{"formula": "Pt₂B", "sg": "Fddd, No. 70", "xc": "PET-MAD-S 1.6 (machine-learned potential)", "Hill shear modulus [GPa]": 43.35, "E_Hill [GPa]": 121.9, "Poisson's ratio (Voigt–Reuss–Hill average)": 0.406, "longitudinal sound speed in the polycrystalline material [km/s]": 4.024, "polycrystalline transverse sound velocity [km/s]": 1.605, "Debye temperature derived from elastic moduli [K]": 229.1}
{"formula": "CeU₃B₃C₅", "sg": "Pmm2, No. 25", "xc": "SevenNet-0 (machine-learned potential)", "Hill shear modulus [GPa]": 74.50, "E_Hill [GPa]": 194.8, "highest Γ-point phonon frequency of the simulation cell [1/cm]": 1003, "Poisson's ratio (Voigt–Reuss–Hill average)": 0.307, "longitudinal sound speed in the polycrystalline material [km/s]": 4.946, "polycrystalline transverse sound velocity [km/s]": 2.609}
{"formula": "Ta₂W₅", "sg": "R3̄m, No. 166", "xc": "MACE-MPA-0 (machine-learned potential)", "Hill shear modulus [GPa]": 129.7, "E_Hill [GPa]": 344.9, "elastic tensor component C11 [GPa]": 502.9, "elastic tensor component C12 [GPa]": 246.6, "elastic tensor component C13 [GPa]": 262.3, "elastic tensor component C33 [GPa]": 494.1}
{"formula": "Mg₂STe", "sg": "I4̄2d, No. 122", "xc": "PBEsol+D3", "Hill shear modulus [GPa]": 12.73, "E_Hill [GPa]": 35.00, "elastic tensor component C11 [GPa]": 55.89, "elastic tensor component C12 [GPa]": 42.29, "elastic tensor component C13 [GPa]": 42.07, "elastic tensor component C33 [GPa]": 55.99}
{"formula": "KLiRhF₆", "sg": "P312, No. 149", "xc": "SevenNet-0 (machine-learned potential)", "Hill shear modulus [GPa]": 10.79, "E_Hill [GPa]": 28.46, "elastic tensor component C11 [GPa]": 44.86, "elastic tensor component C12 [GPa]": 23.70, "elastic tensor component C13 [GPa]": 17.19, "elastic tensor component C33 [GPa]": 34.25}
{"formula": "Cu₂SiS₂Se", "sg": "Imm2, No. 44", "xc": "PET-MAD-S 1.6 (machine-learned potential)", "Hill shear modulus [GPa]": 32.28, "E_Hill [GPa]": 84.81, "Poisson's ratio (Voigt–Reuss–Hill average)": 0.314, "longitudinal sound speed in the polycrystalline material [km/s]": 5.169, "polycrystalline transverse sound velocity [km/s]": 2.692, "Debye temperature derived from elastic moduli [K]": 338.9}
{"formula": "YFePdSi₂", "sg": "I4̄m2, No. 119", "xc": "SevenNet-l3i5 (machine-learned potential)", "Hill shear modulus [GPa]": 51.94, "E_Hill [GPa]": 137.2, "elastic tensor component C11 [GPa]": 186.5, "elastic tensor component C12 [GPa]": 86.21, "elastic tensor component C13 [GPa]": 103.4, "elastic tensor component C33 [GPa]": 193.4}
{"formula": "MgSiO3", "sg": "Cm", "xc": "GGA-PBEsol", "Hill shear modulus [GPa]": 38.13, "E_Hill [GPa]": 99.26, "Poisson's ratio (Voigt–Reuss–Hill average)": 0.302, "longitudinal sound speed in the polycrystalline material [km/s]": 6.316, "polycrystalline transverse sound velocity [km/s]": 3.366, "Debye temperature derived from elastic moduli [K]": 521.3, "expt.": "MgSiO3 (Pbca): Poisson's ratio = 0.215 (295 K, Voigt-Reuss-Hill average of measured elastic constants); MgSiO3 (bridgmanite, Pnma): transverse speed of sound = 6.69 km/s; MgSiO3 (enstatite, Pbca): Debye temperature = 731 K (from elastic constants, from room-temperature mean sound velocity); MgSiO3 (perovskite, Pnma): shear modulus = 184 GPa (isotropic aggregate value), longitudinal speed of sound = 10.88 km/s (298 K); MgSiO3 (phase not stated): Young's modulus = 90 GPa (ceramic)"}
{"formula": "MoW₃Os₂Te₈", "sg": "P1, No. 1", "xc": "PET-OMAD-S (machine-learned potential)", "Hill shear modulus [GPa]": 25.86, "E_Hill [GPa]": 65.40, "highest Γ-point phonon frequency of the simulation cell [1/cm]": 264.3, "alloy formation enthalpy from the P1̄ parent compounds Mo₂OsTe₄ and W₂OsTe₄ [meV/atom]": -0.764, "Poisson's ratio (Voigt–Reuss–Hill average)": 0.264, "longitudinal sound speed in the polycrystalline material [km/s]": 2.872}
{"formula": "RuCd₆", "sg": "Fm3̄m, No. 225", "xc": "PET-OMat-S (machine-learned potential)", "Hill shear modulus [GPa]": 31.46, "E_Hill [GPa]": 82.90, "elastic tensor component C11 [GPa]": 101.8, "elastic tensor component C12 [GPa]": 62.74, "elastic tensor component C44 [GPa]": 43.31, "highest Γ-point phonon frequency of the simulation cell [1/cm]": 183.1}
{"formula": "CaLaNi4Ge2", "sg": "P-6m2", "xc": "PET-OMat-S (machine-learned potential)", "Hill shear modulus [GPa]": 33.77, "E_Hill [GPa]": 89.00, "elastic tensor component C11 [GPa]": 179.7, "elastic tensor component C12 [GPa]": 79.53, "elastic tensor component C13 [GPa]": 36.93, "elastic tensor component C33 [GPa]": 107.0}
{"formula": "Sc₃GaAl₂N₆", "sg": "Cm, No. 8", "xc": "GGA-PBEsol", "Hill shear modulus [GPa]": 68.25, "E_Hill [GPa]": 179.5, "Poisson's ratio (Voigt–Reuss–Hill average)": 0.315}
{"formula": "TaTi₃V₆Cu₂", "sg": "R3m, No. 160", "xc": "PET-OMAD-S (machine-learned potential)", "Hill shear modulus [GPa]": 58.47, "E_Hill [GPa]": 155.7, "highest Γ-point phonon frequency of the simulation cell [1/cm]": 354.6, "alloy formation enthalpy from the R3̄m parent compounds Ti₂V₃Cu and Ta₂V₃Cu [meV/atom]": 1.683, "Poisson's ratio (Voigt–Reuss–Hill average)": 0.331, "longitudinal sound speed in the polycrystalline material [km/s]": 5.567}
{"formula": "PdPt₂Al", "sg": "P4/mmm, No. 123", "xc": "EAM (force field)", "Hill shear modulus [GPa]": 58.71, "E_Hill [GPa]": 162.3, "alloy formation enthalpy from the Pm3̄m parent compounds Pt₃Al and Pd₃Al [meV/atom]": 19.74, "Poisson's ratio (Voigt–Reuss–Hill average)": 0.382, "longitudinal sound speed in the polycrystalline material [km/s]": 4.597, "polycrystalline transverse sound velocity [km/s]": 2.008}
{"formula": "BaMgAu₂", "sg": "R3̄m, No. 166", "xc": "MACE-MPA-0 (machine-learned potential)", "Hill shear modulus [GPa]": 18.82, "E_Hill [GPa]": 48.37, "elastic tensor component C11 [GPa]": 70.83, "elastic tensor component C12 [GPa]": 30.51, "elastic tensor component C13 [GPa]": 21.90, "elastic tensor component C33 [GPa]": 53.03}
{"formula": "Ag2HgGeSSe3", "sg": "Cm", "xc": "GGA-PBEsol", "Hill shear modulus [GPa]": 14.89, "E_Hill [GPa]": 40.79, "Poisson's ratio (Voigt–Reuss–Hill average)": 0.370, "longitudinal sound speed in the polycrystalline material [km/s]": 3.376, "polycrystalline transverse sound velocity [km/s]": 1.534, "Debye temperature derived from elastic moduli [K]": 176.4}